formula  symmetry  case  theory  remark  mean atomic volume [Å^3/atom]  measured
orthorhombic CdGePAs  I2_12_12_1  -  LDA  -  22.9  -
cubic KTO  Pm-3m  uniaxial strain ∥ [001]: -2.4%  PBEsol  -  12.4  unstrained KTaO3 (Pm-3m): volume 12.69 Å³/atom (298 K, diffraction)
tetragonal MgAg2SnSe4  I-4  -  PET-MAD-S 1.6 (machine-learned potential)  -  27.4  -
tetragonal palladium tetrafluoride  I4_1md  -  r2SCAN  -  12.6  PdF4 (Fdd2): volume 12.57 Å³/atom (diffraction)
monoclinic TeAsI  P2_1/m  -  r2SCAN+D4+SOC  -  33.4  -
Cu  Fm-3m  +1% uniaxial strain along [110]  EAM (force field)  -  11.8  unstrained Cu (Fm-3m): volume 11.50 Å³/atom (diffraction)
3R-tungsten disulfide  -  -2.4% equibiaxial strain in (0001)  PET-MAD-S 1.6+D3(BJ) (machine-learned potential)  -  17.1  unstrained WS2 (R3m): volume 17.74 Å³/atom (diffraction)
LiPbNO  R3m  -  r2SCAN  -  14.6  -
monoclinic ordered Zn0.5Cd0.5Ga2O4  C2/m  -  r2SCAN+D3(BJ)  -  10.7  -
monoclinic SrZn2PbTeSe3  Pm  -  PET-OMAD-S (machine-learned potential)  -  28.0  -
tetragonal TaVMoRu  P4mm  -  PET-MAD-S 1.6 (machine-learned potential)  -  15.1  -
orthorhombic MnMo2Al3  Cmmm  -  PBEsol  not the ground state  14.2  -
rock-salt scandium monoselenide  Fm-3m  +1% equibiaxial strain in (001)  PBEsol  -  20.0  unstrained ScSe (Fm-3m): volume 20.09 Å³/atom (diffraction)
hexagonal Hf4ZnGaN2  P-6m2  -  SOGGA11  -  15.9  -
orthorhombic ordered Cs0.25Rb0.5K0.25H  Cmmm  -  r2SCAN+D3(BJ)-ATM+SOC  -  26.5  -
B2 rhodium aluminide  -  uniaxial strain ∥ [110]: +2%  vdW-DF-cx  -  13.5  -
Ta2V3  Fmmm  at 4 GPa  r2SCAN  -  15.0  -
cristobalite-type boron arsenate  -  -  PBEsol  -  11.6  volume 11.26 Å³/atom (diffraction)
tetragonal Cs2AlH5  P4/mmm  -  PET-OMAD-S (machine-learned potential)  -  18.9  -
rhombohedral CaGeIn4O8  R3m  -  LDA  -  13.5  -
tetragonal YSn2N3  I4/mmm  -  PET-MAD-S 1.6 (machine-learned potential)  -  14.0  -
rhombohedral ordered Hg0.2Zn0.8S0.2Se0.8  R3m  -0.5% equibiaxial strain in (10-10)  CAM-B3LYP  -  23.6  -
orthorhombic YAgCuIn  Imm2  -  SOGGA  -  18.8  -
tetragonal CaMgSb  I4/mmm  -  MS-PBEl  -  27.5  -